Computed values

Calculations on CdAlSbTe (R3m) with PBEsol yield an average volume per atom of 31.4 Å^3/atom.

Calculations on ordered In0.375Ga0.625Sb (R3m) with r2SCAN yield a lowest Γ-point phonon frequency excluding acoustic modes (imaginary reported as negative) of 21.55 cm-1, a κ_l,avg (300 K) of 12.11 W m⁻¹ K⁻¹, a lattice thermal conductivity perpendicular to the c axis at 300 K of 13.21 W m⁻¹ K⁻¹, a κ_L along the c axis at 300 K of 9.903 W m⁻¹ K⁻¹ and a mean phonon thermal conductivity κ_ph at 300 K, excluding phonon-isotope scattering of 12.25 W m⁻¹ K⁻¹.

Calculations on PtSnS2Te2 (P3m1) with r²SCAN+D3(BJ) yield a DOS near E_F (about ±0.2 eV) of 0.234 states/eV per atom.

Calculations on NiAs-type SnCu with HISS yield a lowest Γ-point phonon frequency excluding acoustic modes (imaginary reported as negative) of 97.00 cm-1.

Calculations on HgGaAlSe4 (I-4) with PBEsol yield a calculated VBM–CBM gap of 1.31 eV.

Calculations on As2S2Se (R-3m) with vdW-DF-cx yield a lowest Γ-point phonon frequency excluding acoustic modes (imaginary reported as negative) of -37.12 cm-1.

Calculations on CdZn2O3 (P6_3mc) with r2SCAN yield a calculated density of 6.120 g/cm³, a mean nearest-neighbour (NN) spacing of 1.993 angstrom, an a-axis length of 3.324 angstrom, a lattice parameter c of 16.52 angstrom and an average of the 4 shortest interatomic distances from the Cd site of 2.161 angstrom.

With PBEsol, we obtain for Fe2PtPd (Cmmm) a DOS near E_F (about ±0.2 eV) of 0.644 states/eV per atom, a mean Fermi velocity ⟨v_F⟩ of 4.346 10⁵ m/s, a spin polarisation near the Fermi level of -43.33 %, a modulus of rigidity (Hill average) of 99.96 GPa, a Young's modulus (Voigt–Reuss–Hill average) of 259.6 GPa and a highest spin magnetic moment among all atomic sites of 2.908 μB.

Calculations on Sc2InYN4 (P4mm) with PBEsol yield a harmonic average of the effective mass of holes over crystal directions of 0.385 m0, a modulus of rigidity (Hill average) of 119.6 GPa, a Young's modulus (Voigt–Reuss–Hill average) of 294.1 GPa, a stiffness matrix element C11 of 367.4 GPa and a stiffness matrix element C12 of 79.02 GPa.

Calculations on Cu (Fm-3m) (+0.5% biaxial strain in the (110) plane) with HSE12 yield a calculated VBM–CBM gap of 0.00 eV. In the lab, unstrained Cu (Fm-3m) shows a band gap of 0 eV (a metal, no gap).

Calculations on Rb2NaLiSe2 (P-4m2) with evGW@r²SCAN yield a calculated VBM–CBM gap of 4.57 eV.

Calculations on BaPd2 (P6/mmm) with PET-OMat-S (machine-learned potential) yield an average volume per atom of 27.0 Å^3/atom.

With r2SCAN, we obtain for ordered Ge0.125Si0.875 (P-4m2) (+4.5% (001) biaxial strain) a lowest Γ-point phonon frequency excluding acoustic modes (imaginary reported as negative) of 116.9 cm-1, a κ_l,avg (300 K) of 60.31 W m⁻¹ K⁻¹, a lattice thermal conductivity perpendicular to the c axis at 300 K of 72.32 W m⁻¹ K⁻¹, a κ_L along the c axis at 300 K of 36.30 W m⁻¹ K⁻¹ and a mean phonon thermal conductivity κ_ph at 300 K, excluding phonon-isotope scattering of 66.96 W m⁻¹ K⁻¹.

Calculations on VClBr3 (Pmn2_1) with SCAN+rVV10 yield a net magnetization of 0.20 Bohr magnetons per atom.

With PBEsol, we obtain for RbNaLiAs (R3m) a formation enthalpy of -0.42 eV atom⁻¹.

With evGW@r²SCAN, we obtain for LaAlTe2 (Pm) (uniaxial strain ε = -2.4% along [001]) a calculated direct band gap of 0.923 eV.